Computed values

NiSi2 (Fm-3m), at 12 GPa by GGA-PBE => density of electronic states g(E) within roughly 0.2 eV on either side of the Fermi level 0.290 states/eV per atom, Fermi-surface average of vF 6.346 10⁵ m/s, polarization-averaged intraband plasma energy 5.413 eV, direction-averaged ρλ 13.29 10⁻¹⁶ Ω m²; vs measured: NiSi2 (Fm-3m) at ambient pressure: plasma energy 4.6 eV
3C-carborundum by RPBE (remark: doubtful: it includes the strain energy of another functional's geometry) => formation enthalpy -0.26 eV atom⁻¹; vs measured: formation enthalpy -62.7 kJ/mol (3C, 298 K)
Al2ScYO6 (I-42m, no. 121) by SevenNet-l3i5+D3(BJ) (machine-learned potential) => lowest zone-center optical phonon frequency (negative if imaginary) -229.4 cm⁻¹
Sc4YN5 (C2/m, no. 12), -2% biaxial strain in the (001) plane by PET-OMat-S (machine-learned potential) => volume per atom 11.8 Å^3/atom
GaAlO3 (R3c) by HSE06@PBE => calculated band-gap energy 5.32 eV; vs measured: GaAlO3 (alloy, R-3c): band gap 6.45 eV (film, XPS energy-loss onset)
RbPbI2Br (P4/mmm), at 2 GPa by GGA-PBEsol => volume per atom 41.9 Å^3/atom
AlIn2Sc3N6 (P3m1, no. 156) by HSEsol => calculated minimum vertical band gap 2.327 eV
WZ gallium monoarsenide, on the lattice of AlAs by MACE-MPA-0 (machine-learned potential) => elastic modulus C44 26.46 GPa, Poisson's ratio (Voigt–Reuss–Hill average) 0.298, aggregate compressional wave velocity VP 4.704 km/s, aggregate shear-wave velocity VS 2.525 km/s, θD from elastic constants 293.0 K; vs measured: unstrained GaAs (F-43m): Poisson's ratio 0.244 (isotropic average of measured elastic constants), longitudinal speed of sound 5.12 km/s, transverse speed of sound 3.35 km/s (300 K); unstrained GaAs (zincblende, F-43m): Debye temperature 346 K (from elastic constants)
KF (Fm-3m), at 8 GPa by MS2 => calculated band-gap energy 7.55 eV; vs measured: KF (rock-salt, Fm-3m) at ambient pressure: band gap 11.0 eV (approximate)
3R-molybdenum(IV) selenide (R3m, no. 160), +0.5% biaxial strain in the (0001) plane by rev-vdW-DF2 => calculated minimum vertical band gap 1.448 eV; vs measured: unstrained MoSe2 (2H, P63/mmc): smallest direct gap 1.69 eV (single crystal, 77 K, A exciton series limit, E perpendicular to c, exciton absorption series)
TaAsCl (R3m, no. 160), at 2 GPa by LDA => density of electronic states g(E) within roughly 0.2 eV on either side of the Fermi level 0.470 states/eV per atom
CoMo3 (P4/mmm, no. 123) by GGA-PBEsol => volume per atom 14.2 Å^3/atom
Ga6PAs2Sb3 (P3m1, no. 156) by r²SCAN => elastic modulus C44 35.46 GPa, Poisson's ratio (Voigt–Reuss–Hill average) 0.238, Vickers hardness (empirical model) 5.853 GPa, aggregate compressional wave velocity VP 4.629 km/s, aggregate shear-wave velocity VS 2.713 km/s, θD from elastic constants 304.9 K
GeSi5N8 (I-4), -3% uniaxial strain along [110], other dimensions held by GFN1-xTB (tight binding) => ΔE vs. the undeformed cell 10.90 meV atom⁻¹, tension-positive uniaxial stress -11.03 GPa
B2 RuNb by WC => volume per atom 15.6 Å^3/atom; vs measured: volume 16.14 Å³/atom (diffraction)
Ni4MnCoFe2 (Pmmm, no. 47) by PW91 (remark: doubtful: it includes the strain energy of another functional's geometry) => formation enthalpy -0.05 eV atom⁻¹
Ti2Zr2HfN5 (C2/m, no. 12), +2% biaxial strain in the (001) plane, other dimensions held by GGA-PBE => ⟨dNN⟩ 2.208 Å, shortest N–neighbor distance in the first coordination shell 2.171 Å, maximum first-shell N–neighbour separation r_max 2.317 Å
CdPbSeTe (R3m, no. 160), -1.5% uniaxial strain along [11-20] by r²SCAN => cell parameter a 4.328 Å, unit-cell parameter c 21.32 Å, mass density 7.655 g/cm^3, ⟨dNN⟩ 2.969 Å, shortest Pb–neighbor distance in the first coordination shell 3.099 Å, maximum first-shell Pb–neighbour separation r_max 3.208 Å
ZnMgCl4 (P2/m, no. 10) by PBE+D3(BJ) => volume per atom 21.6 Å^3/atom
zinc-blende CdTe (F-43m) by RPBE => calculated band-gap energy 0.62 eV; vs measured: band gap 1.44 eV
orthorhombic perovskite rubidium niobate by GW (G0W0 from PBE) => calculated minimum vertical band gap 4.372 eV
MgSnO2 (P4/nmm, no. 129) by GGA-PBE => formation enthalpy -1.71 eV atom⁻¹
ZnMg3O4 (R-3m, no. 166) by GGA-PBEsol => formation enthalpy -2.46 eV atom⁻¹
GaIn3Sc4N8 (Pm, no. 6) by MACE-MPA-0 (machine-learned potential) (remark: without LO-TO splitting) => top zone-centre optical mode 573 cm⁻¹
L21 SnNiCu2 by LDA => volume per atom 12.9 Å^3/atom; vs measured: volume 13.26 Å³/atom (diffraction)
Ca2BiNbO6 (I4/m), on the lattice of Sr2BiNbO6 by r²SCAN => ⟨dNN⟩ 2.144 Å, ⟨d⟩ from the Ca site to its 8 NNs 2.752 Å
Al2NiPt (Pmn2_1, no. 31) by GGA-PBE => volume per atom 14.1 Å^3/atom
Zn5S3SeTe (Imm2, no. 44) by LDA => formation enthalpy -0.75 eV atom⁻¹
PdFe2Ru (P4/mmm, no. 123), at 4 GPa by r²SCAN (remark: doubtful) => net magnetic moment μ 0.00 μB/atom
Sn2Au2Li2Sb3As (Fmm2, no. 42) by SevenNet-l3i5 (machine-learned potential) => volume per atom 26.8 Å^3/atom
ScBPAs (R3m) by GGA-PBEsol => mass density 3.623 g/cm^3, ⟨dNN⟩ 2.142 Å, cell parameter a 3.560 Å, unit-cell parameter c 20.25 Å, ⟨d⟩ from the Sc site to its 4 NNs 2.530 Å
Fe2Th (Fd-3m, no. 227), on the lattice of ThOs2 by r²SCAN (remark: doubtful) => B0 69 GPa